DFT results

According to sX-LDA, a (100) film of Cd<sub>3</sub>Zn<sub>2</sub>S<sub>5</sub> (~8 Å thick ({110} of the parent cubic lattice), outermost S replaced by Se) has a computed band gap E<sub>g</sub> of 2.37 eV.
At the GFN1-xTB (tight binding) level, Al<sub>4</sub>NP<sub>3</sub> (space group Cm) shows a G<sub>H</sub> of 36.88 GPa, an E<sub>Hill</sub> of 94.61 GPa, an isotropic Poisson ratio (VRH) of 0.283 and a H<sub>V</sub> (empirical estimate) of 5.569 GPa.
At the MACE-MPA-0 (machine-learned potential) level, V2Ti2O7 (space group P-1) shows an atomic volume of 12.6 Å³/atom.
At the r2SCAN meta-GGA level, Ni<sub>3</sub>Al<sub>2</sub> (space group Fdd2) shows an average DOS within approximately ±0.2 eV of the Fermi level of 0.542 states/eV per atom.
At the r2SCAN meta-GGA level, Ga<sub>2</sub>GeTe (space group I-42d) shows a heat of formation of -0.24 eV per atom.
At the PET-OMAD-S+D3(BJ) (machine-learned potential) level, AlB<sub>2</sub>P<sub>2</sub>As (space group I-4m2) shows a C<sub>44</sub> of 87.93 GPa, an isotropic Poisson ratio (VRH) of 0.260, a H<sub>V</sub> (empirical estimate) of 10.88 GPa, an aggregate compressional wave velocity V<sub>P</sub> of 7.945 km/s, an aggregate shear-wave velocity V<sub>S</sub> of 4.527 km/s and a Debye temperature derived from elastic moduli of 612.9 K.
According to DFT (PBEsol), Mn<sub>2</sub>FeB<sub>2</sub> (space group P4/mbm) has a bulk modulus of 271 GPa.
At the r2SCAN meta-GGA level, Sc<sub>6</sub>Zr<sub>2</sub>Ag (space group P-62m) shows a heat of formation of -0.07 eV per atom.
According to r2SCAN meta-GGA, a (11-20)-oriented surface of mitrofanovite Pt<sub>3</sub>Te<sub>4</sub> (thickness t = 4.0 Å) has an E<sub>vac</sub> − E<sub>F</sub> of 4.76 eV.
At the PBEsol+DMFT level, a (100)-oriented surface of Sr<sub>2</sub>CuCrO<sub>3</sub>S (space group P4/nmm) (thickness t = 5.8 Å) shows a computed band gap E<sub>g</sub> of 0.91 eV.
At the MACE-MPA-0 (machine-learned potential) level, a neutral Sn-site vacancy (VSn) in Pb<sub>3</sub>SnSe<sub>4</sub> (space group P-1) (32-atom simulation cell, with respect to the elemental phases) shows a formation enthalpy of 1.06 eV.
At the DFT (PBEsol) level, a neutral Se antisite on the Ca site (SeCa) in CaLa<sub>3</sub>Se<sub>4</sub> (space group Pm-3m) (simulation box of 32 atoms) shows an average DOS within approximately ±0.4 eV of the Fermi level of 0.364 states/eV per atom.
At the HSE06 hybrid DFT level, a (101)-oriented surface of Ti<sub>5</sub>Te<sub>4</sub> (space group I4/m) (thickness t = 6.9 Å) (remark: doubtful: it includes the strain energy of another functional's geometry) shows a surface formation energy of 1.12 J/m2.
At the MACE-MPA-0+D3(BJ) (machine-learned potential) level, O-site P (PO) (next to 4 Sc) in ScO<sub>2</sub> (space group C2/m) (site fraction 1/16) shows an energy of substitution of 4.47 eV.
At the DFT (PBEsol) level, HfSnS2Se2 (space group C2) shows an average DOS within approximately ±0.4 eV of the Fermi level of 0.164 states/eV per atom.
When PdF3 (P321) is measured, the volume is 13.03 Å³/atom (diffraction). According to PET-MAD-S 1.6 (machine-learned potential), PdF<sub>3</sub> (space group P321) has an atomic volume of 14.4 Å³/atom.